| compound | symmetry | system | experiment | theory | remark | result |
|---|---|---|---|---|---|---|
| Si2C3 | I-4m2 | - | - | r²SCAN | - | calculated minimum direct band gap 1.928 eV |
| wurtzite GaBi | - | under 2 GPa | - | WC | - | volume 30.3 Å3/atom |
| SnS2 | - | sheet, +1% biaxial strain in its plane | - | PBEsol | - | directionally averaged hole effective mass (harmonic mean) 0.460 m_0; total energy per atom referenced to zero strain 1.813 meV/atom; mean normal membrane stress (tension positive) 0.889 N/m |
| AlB2N2As | Cm | in the AlB2N2P lattice | - | HSE06 | - | calculated minimum direct band gap 2.115 eV |
| MgSnH3 | Cmcm | - | - | PBE | - | density of electronic states g(E) within roughly 0.2 eV on either side of the Fermi level 0.160 states/eV per atom |
| AgNiCu2 | P4mm | - | - | PBE | - | calculated band gap 0.00 eV |
| Li2InPb | Fm-3m | - | - | PBEsol | doubtful | density of electronic states g(E) within roughly 0.2 eV on either side of the Fermi level 0.336 states/eV per atom; mean carrier speed at the Fermi energy 11.59 10⁵ m/s |
| Sn2Ge3SiN8 | Cm | -1.2% uniaxial strain along [001] | - | PET-OMAD-S (machine-learned potential) | - | total energy per atom referenced to zero strain 1.865 meV/atom; axial stress under uniaxial loading (tensile positive) -4.698 GPa |
| Ge3As4 | I-43d | - | - | SevenNet-0 (machine-learned potential) | - | volume 22.9 Å3/atom |
| Zn2GeHfO6 | R3 | +1.6% (0001) biaxial strain | - | AM05 | - | calculated minimum direct band gap 2.835 eV |
| Li4Cd2PbSn | R-3m | - | - | SevenNet-l3i5 (machine-learned potential) | - | compression modulus 31 GPa |
| Ag2CuAl | P3m1 | +0.8% uniaxial deformation along [11-20] | - | PBE+D3 | - | density of electronic states g(E) within roughly 0.2 eV on either side of the Fermi level 0.201 states/eV per atom |
| AsS | Fm-3m | - | - | PBE | - | density of electronic states g(E) within roughly 0.2 eV on either side of the Fermi level 0.642 states/eV per atom |
| zinc-blende GaAs | F-43m | -0.75% biaxial strain in the (110) plane | unstrained GaAs (F-43m): highest zone-centre phonon = 267.5 cm⁻¹ (zone-centre TO phonon) | LDA | without LO-TO splitting | highest phonon wavenumber at q = 0 (without LO–TO splitting) 277 cm-1 |
| NbWS4 | - | sheet, +1% uniaxial strain in its plane, at right angles to a shortest lattice vector | - | PBEsol | - | calculated band gap 0.00 eV |
| ZrNbMn | Imma | - | - | PBE | - | density of electronic states g(E) within roughly 0.2 eV on either side of the Fermi level 0.879 states/eV per atom; spin polarisation of the electronic states near the Fermi level 11.69 %; max. atomic spin moment m_s 0.512 Bohr magnetons |
| Ta3WC4 | C2/m | -1.5% (001) biaxial strain | - | PBE | - | longest C–X distance (X = first-shell neighbor) 2.273 Å; (001) out-of-plane strain 0.964 % |
| ReTeSe | - | nanosheet | - | PBE | - | calculated band gap 0.00 eV |
| Al2S3 | R-3 | in the Cr2S3 lattice | - | CHGNet 0.3.0 (machine-learned potential) | without LO-TO splitting | highest phonon wavenumber at q = 0 (without LO–TO splitting) 474 cm-1 |
| MnCoPtPd | Pmmm | - | - | LDA | - | E_f -0.02 eV/atom |
| MoSSe | P-6m2 | +3% uniaxial deformation along [11-20] | - | GFN1-xTB (tight binding) | doubtful: it relaxed to a cell whose proportions differ from the given one's by over 8% | directionally averaged hole effective mass (harmonic mean) 1.431 m_0; total energy per atom referenced to zero strain 6.285 meV/atom; axial stress under uniaxial loading (tensile positive) 3.426 GPa |
| AgNiAsCl | R3m | - | - | PBEsol | - | a-axis lattice constant 3.264 Å; lattice parameter c 22.55 Å; theoretical density 6.633 g cm⁻³; average distance from each atom to its closest neighbor 2.391 Å |
| Mg3ZnO4 | P4/mmm | -1.5% uniaxial strain along [001] | - | PBEsol | - | volume 9.4 Å3/atom |
| Mg2PbP2 | P-4m2 | - | - | MACE-MPA-0 (machine-learned potential) | without LO-TO splitting | highest phonon wavenumber at q = 0 (without LO–TO splitting) 247 cm-1 |